DFT results

## Fe₂Pt₂PdNi₂ intermetallic (C2/m, monoclinic), uniaxially strained by +1% along [001]
PET-OMat-S (machine-learned potential) results
volume per atom: 13 A^3/atom

## FeCu intermetallic (P4/mmm, tetragonal)
EAM (force field) results
volume per atom: 12 A^3/atom

## gallium zinc nitride Ga₂ZnN (Cmcm, orthorhombic)
DFT-r2SCAN results
volume per atom: 13 A^3/atom

## sodium niobium fluoride NaNbF₃ (Imma, orthorhombic)
DFT-PBEsol results
remark: doubtful: the cells may be in different spin or electronic states, so their differences needn't come from the stated change
volume per atom: 12 A^3/atom

## GaAlSe2 (I4/mcm)
DFT-HSE06 results
volume per atom: 24 A^3/atom

## TaRu₈ intermetallic (I4/mmm, tetragonal)
PET-MAD-S 1.6 (machine-learned potential) results
volume per atom: 14 A^3/atom

## Ta₂Ir intermetallic (I4/mmm, tetragonal)
PET-MAD-S 1.6 (machine-learned potential) results
volume per atom: 17 A^3/atom

## MnNi₂Zn intermetallic (R3̄m, rhombohedral)
DFT-r2SCAN results
remark: not the ground state
volume per atom: 12 A^3/atom

## Nb₂MoRu intermetallic (P4/mmm, tetragonal)
PET-MAD-S 1.6 (machine-learned potential) results
volume per atom: 16 A^3/atom

## GdAu₂Pb intermetallic (Fm3̄m, cubic)
DFT-PBEsol results
volume per atom: 22 A^3/atom

## Ge₄SSeTe₂ (Fmm2, orthorhombic)
DFT-HSE06 results
volume per atom: 25 A^3/atom

## In₅GaP₃As₃ (Cm, monoclinic)
DFT-r2SCAN results
volume per atom: 26 A^3/atom

## La₂Al intermetallic (Pnma, orthorhombic)
DFT-PBEsol results
volume per atom: 29 A^3/atom

## barium lanthanum tin oxide BaLa₂SnO₆ (R3̄, rhombohedral)
SG4 results
volume per atom: 17 A^3/atom

## bcc Sn (Im-3m), at 3 GPa
DFT-r2SCAN results
volume per atom: 26 A^3/atom
lab value: Sn (I41/amd) at ambient pressure: volume = 27.05 Å³/atom (diffraction)

## LaY₃Co₂In₂ intermetallic (Cm, monoclinic), +1% equibiaxial strain in (001)
PET-OMat-S (machine-learned potential) results
volume per atom: 25 A^3/atom

## TaVW₂ intermetallic (Fm3̄m, cubic)
DFT-PBEsol results
volume per atom: 15 A^3/atom

## Bi₂Ir₂O₇ pyrochlore, uniaxially strained by +1.6% along [111]
DFT-PBEsol results
volume per atom: 13 A^3/atom

## Cd₂Hg₄Se₃S₃ (P1, triclinic)
DFT-PBEsol results
volume per atom: 27 A^3/atom

## silver cadmium gallium sulfide AgCd₂GaS₄ (Pmn2₁, orthorhombic), -1.5% equibiaxial strain in (001)
DFT-r2SCAN results
volume per atom: 23 A^3/atom
lab value: unstrained AgCd2GaS4 (Pmn21): volume = 23.30 Å³/atom (293 K, diffraction)

## bcc Cu
HSE03 results
volume per atom: 12 A^3/atom
lab value: Cu (Fm-3m): volume = 11.81 Å³/atom (diffraction)

## Ti2W2C3 (R-3m)
PET-OMat-S (machine-learned potential) results
volume per atom: 12 A^3/atom

## Zr₂AgNiCu₂In₂ (P4̄m2, tetragonal)
PET-OMat-S (machine-learned potential) results
volume per atom: 17 A^3/atom

## Au2SnSb (P4/mmm)
optB88-vdW results
volume per atom: 24 A^3/atom